Formula; Space group; measured; Functional; Volume [Å³ per atom]
Nb8Pd; Fmmm; -; GGA-PBEsol; 17.1
Er₅Ga₃; P6₃/mcm, hexagonal; volume = 24.96 Å³/atom (diffraction); r²SCAN; 25.1
Pb2PoSe; R-3m; -; r2SCAN+rVV10; 32.5
NaBeBO3; C2/m; -; r2SCAN+rVV10; 10.1
AgITe; P4₁, tetragonal; -; r2SCAN+rVV10; 33.6
Al₃FeGe₂Zr₃; P6̄2m, hexagonal; -; r²SCAN; 17.0
SrPtH3; Pm-3m; -; GGA-PBEsol; 11.0
lithium yttrium tetrafluoride (LiYF₄); I4₁/a, tetragonal; volume = 11.93 Å³/atom (diffraction); r²SCAN; 11.9
LaP₂RhRu; I4̄m2, tetragonal; -; r²SCAN; 17.9
Li2CaNiH4; I-42m; -; r²SCAN; 9.4
Cu3PaS4; P-43m; -; r²SCAN; 23.4
LiScSi₂Zn₂; P3̄m1, trigonal; -; r²SCAN; 15.7
GaSiS; P-3m1; -; HSE; 23.1
AsHgO₆V; P3, trigonal; -; r2SCAN+rVV10; 11.4
CsNbO3; Pbcm; CsNbO3 (P21/c): volume = 18.67 Å³/atom (diffraction); r²SCAN; 21.0
dicesium oxide (Cs₂O); P3̄m1, trigonal; Cs2O (R-3m): volume = 33.10 Å³/atom (diffraction); HSE06+D3; 31.1
Mg₂N₃Ta; Cc, monoclinic; -; r²SCAN; 10.4
OsSSb; P2₁/c, monoclinic; -; r²SCAN; 18.7
KMgAlF6; Imma; -; r2SCAN+rVV10; 13.4
LiTa(BO3)2; R-3; -; r²SCAN; 9.8
CaPd3P; Aea2; -; r²SCAN; 17.8
Cu₃S₂Se; Cmcm, orthorhombic; -; r2SCAN+rVV10; 17.6
AcTeI; P4/nmm; -; r2SCAN+rVV10; 36.8
Ti6Cu8Be15; Fm-3m; -; r²SCAN; 10.6